Calculated properties

We ran DD-RSH-CAM on sulfur substituting for nitrogen (site 1 of 2) in orthorhombic CoN2O2I [Pnma] (site fraction 1/16) (remark: doubtful: the cells may be in different spin or electronic states, so their differences needn't come from the stated change) and found that its calculated largest eigenvalue gap in the neighborhood of the Fermi level is 2.438 eV, its calculated E_gap (HOMO-LUMO) is 2.438 eV and its largest atomic spin magnetic moment is 2.608 μB. When Si substituting for P (next to 4 Al) in In2Al5P3As4 [R3m] (1 in 9) is calculated with HSE12, the calculated largest eigenvalue gap in the neighborhood of the Fermi level is 1.584 eV, the calculated E_gap (HOMO-LUMO) is 0.303 eV and the largest atomic spin magnetic moment is 0.226 μB. When zinc substituting for aluminum in orthorhombic AlAgO2 (site fraction 1/8) is calculated with HISS, the calculated largest eigenvalue gap in the neighborhood of the Fermi level is 1.492 eV, the calculated E_gap (HOMO-LUMO) is 1.335 eV, the cell spin magnetic moment is 1 μB and the largest atomic spin magnetic moment is 0.508 μB. Experimentally, undoped AlAgO2 (Pna21) has a band gap of 2.83 eV. We ran DFT (LDA) on strontium substituting for rubidium in orthorhombic RbBaBr3 (rubidium barium bromide) [Pmmn] (site fraction 1/6) and found that its calculated largest eigenvalue gap in the neighborhood of the Fermi level is 3.590 eV and its calculated E_gap (HOMO-LUMO) is 0.000 eV.